Computed values

Compound, Space group, Case, Method, Remark, Result, expt.
Nb3Fe8Zn, No. 156, -, GGA-PBEsol, not the ground state, V/N 12 Å^3/atom, -
RbCoBiCl6, No. 149, ferromagnetically ordered, r²SCAN, -, V/N 31 Å^3/atom, -
AlSe, No. 139, -, r²SCAN, -, V/N 20 Å^3/atom, -
IrMn7, Fm-3m, +0.5% uniaxial strain along [001], MACE-MPA-0 (machine-learned potential), -, V/N 12 Å^3/atom, -
Pb5CdSe3S3, P4/mmm, -, HSE06, -, calculated minimum direct energy gap 0.768 eV; hole conductivity effective mass (directional harmonic mean) 0.142 m0, -
CsBaHgBi, No. 216, -, GGA-PBEsol, -, hole conductivity effective mass (directional harmonic mean) 0.332 m0; VRH shear modulus G 11.39 GPa; Young's modulus (Voigt–Reuss–Hill average) 29.06 GPa; C11 32.33 GPa; C12 16.20 GPa, -
Au4Ge, No. 125, -, r2SCAN+SOC, -, heat of formation 0.1 eV per atom, -
Ba3MoO6, C2/m, -, HSE06, -, heat of formation -2.6 eV per atom, -
alpha-AgAlO2, -, -, HSE06, -, calculated minimum direct energy gap 4.200 eV, -
Sn2Cd3S2Se3, No. 160, -, AM05, -, electronic density of states near the Fermi level (within about 0.2 eV) 0.066 states/eV per atom, -
MnFe8Pd2Ni, No. 25, +2.4% strain applied along the [001] axis, GGA-PBEsol, doubtful, a-axis lattice constant 3.520 Å; cell length b 3.607 Å; lattice parameter c 11.05 Å; calculated density 9.152 g cm⁻³; nearest-neighbor distance averaged over all atoms 2.486 Å; min. Pd–1NN distance 2.520 Å, -
TiIrCu4, No. 216, "(001) biaxial strain, ε = +2.4%", PET-OMat-S (machine-learned potential), -, "strain energy per atom 12.51 meV/atom; average in-plane normal stress (+ tensile, − compressive) 6.268 GPa", -
ZnSc2SnN4, Pm, -, PET-OMAD-S (machine-learned potential), -, lowest zone-center optical phonon frequency (negative if imaginary) 100.2 cm-1, -
C15 PuNi2, Fd-3m, -, HSE06, doubtful, near-E_F spin polarization 80.31 %; maximum spin magnetic moment on a single atom 5.145 Bohr magnetons, -
Au3Cu, No. 11, -, PET-OMat-S (machine-learned potential), -, heat of formation 0.0 eV per atom, Au3Cu (phase not stated): formation enthalpy = -16.1 kJ/mol (298 K)
Cs6GaBAs4, No. 5, -, vdW-DF-C09, -, calculated VBM–CBM gap 1.2 eV, -
CoCuAuNi2, No. 99, "(001) biaxial strain, ε = +0.8%", GGA-PBEsol, -, a-axis lattice constant 2.670 Å; lattice parameter c 16.83 Å; calculated density 12.09 g cm⁻³; nearest-neighbor distance averaged over all atoms 2.486 Å; min. Au–1NN distance 2.666 Å; maximum first-shell bond length around gold 2.710 Å, -
Sr2AgTl, P21/m, -, GGA-PBEsol, -, heat of formation -0.3 eV per atom, -
CuAlSiTe4, I-4, -, GGA-PBEsol, -, C13 31.45 GPa; C33 54.31 GPa; C44 31.06 GPa; ν (Hill average) 0.263; longitudinal wave speed c_L in a polycrystal 3.482 km s⁻¹; transverse sound velocity v_t of the polycrystalline aggregate 1.975 km s⁻¹, -
Ga4AlInN6, No. 65, -, HSE06, without LO-TO splitting, highest Γ-point phonon frequency 707 cm-1, -
chalcopyrite-type CuPN2, -, -0.8% strain applied along the [001] axis, GGA-PBEsol, -, hole conductivity effective mass (directional harmonic mean) 1.761 m0; median photon energy of the optical transitions 7.318 eV; strain energy per atom 0.429 meV/atom; uniaxial stress σ (positive in tension) -1.717 GPa, -
VCo3, No. 221, -, PET-MAD-S 1.6 (machine-learned potential), -, V/N 11 Å^3/atom, VCo3 (P6/mmm): volume = 11.21 Å³/atom (diffraction)
NbTe4, No. 124, "under biaxial strain of +1.5% in the (100) plane, other dimensions fixed", PBEsol+DMFT, -, maximum PM-phase persistent d-shell moment 0.103 Bohr magnetons; largest instantaneous d-shell magnetic moment 1.746 Bohr magnetons; quasiparticle mass enhancement factor m*/m_b 1.068, -
TiFeRhGe, F-43m, on the lattice of MnFeRhGe, GGA-PBEsol, -, electronic density of states near the Fermi level (within about 0.2 eV) 0.556 states/eV per atom; Fermi-surface average of v_F 2.026 10⁵ m/s; near-E_F spin polarization 94.77 %; C11 275.5 GPa; C12 278.6 GPa; C44 110.3 GPa, -
RbRuF6, No. 166, -, PBEsol+DMFT, -, maximum PM-phase persistent d-shell moment 2.618 Bohr magnetons; largest instantaneous d-shell magnetic moment 2.852 Bohr magnetons, -
Hf4Zr2FeAs2, Amm2, -1% uniaxial strain along [010], HSE06, -, electronic density of states near the Fermi level (within about 0.2 eV) 0.498 states/eV per atom; strain energy per atom 1.134 meV/atom; uniaxial stress σ (positive in tension) -1.946 GPa, -
Nb2MoIr3Co6, Pmmm, -1.2% biaxial strain in the (001) plane, r²SCAN, -, net magnetization 0.3 μB per atom, -
Na2LiCoH6, P-3m1, -, LDA, -, heat of formation -0.4 eV per atom, -
Mg8SeTe7, Fmm2, "+1.5% biaxial strain in the (100) plane, other dimensions held", TASK, -, hole conductivity effective mass (directional harmonic mean) 0.793 m0, -
Mg2HgSe2Te, No. 36, -, r²SCAN, -, electron effective mass 0.18 m0, -
GaAl6Sb4As3, No. 160, -, HSE06, -, calculated minimum direct energy gap 1.034 eV, -
CaGeAs2, No. 122, -, optB86b-vdW, doubtful: the gap is so narrow that the bands may be inverted, hole conductivity effective mass (directional harmonic mean) 0.195 m0, -